rhombohedral IGZO in R3m, (0001) plane strained biaxially by +0.8%
functional: HSE
computed band gap E_g: 2.78 eV
expt.: unstrained InGaZnO4 (R-3m): band gap 3.27 eV (powder, optical gap)

orthorhombic Ga4AsSb3 in Amm2, uniaxial [010] strain of +0.5%
functional: GGA-PBE
computed band gap E_g: 0.00 eV
expt.: unstrained GaAs0.25Sb0.75 (alloy, F-43m): band gap 0.68 eV (polycrystal, 300 K, optical)

GaAlO3 in R3c, +1.5% biaxial strain in the (10-10) plane, other dimensions held
functional: GGA-PBEsol
computed band gap E_g: 3.56 eV
expt.: GaAlO3 (alloy, R-3c): band gap 6.45 eV (film, XPS energy-loss onset)

rhombohedral Cs2Zn3ZrF12 in R-3m, +3.6% equibiaxial strain in (0001), other strain components zero
functional: r²SCAN
remark: doubtful
computed band gap E_g: 4.41 eV

ScTaO4 in Cmmm, on the lattice of AlTaO4
functional: HSE
computed band gap E_g: 4.22 eV

monoclinic HfZrSi2O8 in Pm
functional: HSE
computed band gap E_g: 5.97 eV

cubic perovskite strontium titanate
functional: HSE
computed band gap E_g: 3.24 eV
expt.: band gap 3.25 eV (perovskite, indirect)

Li2TaNbO6 in R-3, -1.5% biaxial strain in the (0001) plane
functional: HSE06@PBE
computed band gap E_g: 4.76 eV

famatinite (Cu3SbS4), (100) plane strained biaxially by +1.5%
functional: r²SCAN
computed band gap E_g: 0.00 eV
expt.: unstrained Cu3SbS4 (famatinite, I-42m): band gap 0.74 eV (298 K)

monoclinic GeSn2S3Se3 in Cm
functional: optB88-vdW
computed band gap E_g: 0.37 eV

orthorhombic Cs2Pt3S2Se2 in Fmm2, (001) plane strained biaxially by -2%
functional: HSE06@PBE
computed band gap E_g: 2.35 eV

SnSiCS, sheet
functional: WC
computed band gap E_g: 0.75 eV

cubic perovskite GeTiO3
functional: TASK
computed band gap E_g: 2.91 eV

monoclinic HfW3Mo2N6 in C2/m
functional: SCAN
computed band gap E_g: 0.00 eV

trigonal HgZnSe2 in P3m1, +1.6% equibiaxial strain in (10-10), other strain components zero
functional: HSE
computed band gap E_g: 0.63 eV

GeBi2Te4 in R-3m
functional: HSE
computed band gap E_g: 0.86 eV
expt.: band gap 0.18 eV

monoclinic Ga3As2Sb in Cm
functional: PBE0@PBE
computed band gap E_g: 1.43 eV

tetragonal WTeO6 in P4/mbm
functional: HSE
computed band gap E_g: 1.87 eV

MgSnO2 in P4mm
functional: HSE06@PBE
computed band gap E_g: 2.23 eV

CsTlF3 in Fm-3m
functional: GGA-PBE
computed band gap E_g: 2.23 eV

Ge3N2 in R3m
functional: GGA-PBEsol
computed band gap E_g: 0.00 eV

trigonal Ti2Pt3Se10 in P-3m1
functional: LDA
computed band gap E_g: 0.00 eV

cubic Y2MnSe4 in Fd-3m
functional: HSE
computed band gap E_g: 1.64 eV

cubic Sn3SiC4 in P-43m, (001) plane strained biaxially by -1.6%
functional: HSE06@PBE
computed band gap E_g: 2.26 eV

trigonal cobalt(II) iodide in P-3m1, pressure: 2 GPa
functional: LDA
computed band gap E_g: 0.00 eV

tetragonal Al2PAs in P-4m2
functional: GGA-PBE
computed band gap E_g: 1.41 eV

monoclinic Sn2Ge3S5 in C2/m
functional: vdW-DF
computed band gap E_g: 0.32 eV

MgAlSe2I in P2/m
functional: TPSS
computed band gap E_g: 1.26 eV

hexagonal LuLaRu6Si4 in P6/mmm, pressure: 3 GPa
functional: LDA
computed band gap E_g: 0.00 eV

HfZrS4, free-standing 2D crystal, uniaxially strained by +2.4% along a shortest lattice vector
functional: r²SCAN
computed band gap E_g: 1.59 eV

NaBiTi2O6 in R3, +1.6% uniaxial strain along [0001]
functional: HSE
computed band gap E_g: 4.11 eV
expt.: unstrained NaBiTi2O6 (alloy, R3c): band gap 3.26 eV (diffuse reflectance)

W3MoO12 in Pmm2, -0.8% biaxial strain in the (001) plane
functional: GGA-PBE
computed band gap E_g: 0.37 eV